DFT results

- K₂GaPb₆ in P-3m1, trigonal: r²SCAN cell volume per atom 32 Å^3/atom
- Th₂GeAs in R-3m, rhombohedral: r²SCAN cell volume per atom 28 Å^3/atom
- antimony trioxide in P2₁/m, monoclinic: r²SCAN+rVV10 cell volume per atom 17 Å^3/atom; vs expt.: Sb2O3 (Fd-3m): volume = 17.17 Å³/atom (diffraction)
- PtRhO₂ in R-3m, rhombohedral: GGA-PBEsol cell volume per atom 12 Å^3/atom
- HfTi₂Te in P4/mmm, tetragonal: r²SCAN cell volume per atom 19 Å^3/atom
- Ba(OH)F in Pmn21: r²SCAN cell volume per atom 17 Å^3/atom
- LiTa₃C₄ in Pm-3m, cubic: r²SCAN cell volume per atom 11 Å^3/atom
- silver hexachloroplatinate in P-31m, trigonal: r²SCAN+D4 cell volume per atom 22 Å^3/atom
- SrPtAs₂ in Cmcm, orthorhombic: r²SCAN+rVV10 cell volume per atom 23 Å^3/atom
- CsTlTe3 in Pmmn: r²SCAN+rVV10 cell volume per atom 38 Å^3/atom
- Sr₂IrAl in Amm2, orthorhombic: r²SCAN cell volume per atom 29 Å^3/atom
- lithium hexafluorogermanate in P-31m, trigonal: r²SCAN cell volume per atom 10 Å^3/atom; vs expt.: Li2GeF6 (P321): volume = 10.48 Å³/atom (diffraction)
- Na₂Ca₂LuSbF₁₂ in P3, trigonal, no spin: r²SCAN cell volume per atom 12 Å^3/atom
- K2NiP in P-6m2: r²SCAN+rVV10 cell volume per atom 28 Å^3/atom
- Sn12As2P7 in P-3m1: r²SCAN cell volume per atom 24 Å^3/atom
- SrGaN in Cmcm: r²SCAN cell volume per atom 19 Å^3/atom
- Ba₂OBr₂ in P-3m1, trigonal: optB86b-vdW cell volume per atom 31 Å^3/atom
- AlTiTaO₆ in P-42₁m, tetragonal: r²SCAN cell volume per atom 10 Å^3/atom
- Rb₂PoBr₆ in I4/m, tetragonal: r²SCAN+rVV10 cell volume per atom 35 Å^3/atom
- Zr₄B₂SbTe in P-6m2, hexagonal: r²SCAN+rVV10 cell volume per atom 19 Å^3/atom
- Ba₂GaSn₃H in P3m1, trigonal: r²SCAN+rVV10 cell volume per atom 29 Å^3/atom
- Li₂MnWO₆ in R3, rhombohedral: r²SCAN cell volume per atom 9 Å^3/atom
- BaCuSi in P-6m2, hexagonal: GGA-PBEsol cell volume per atom 24 Å^3/atom
- lead hafnate in Ima2, orthorhombic: r²SCAN cell volume per atom 14 Å^3/atom; vs expt.: PbHfO3 (Pbam): volume = 14.12 Å³/atom (diffraction)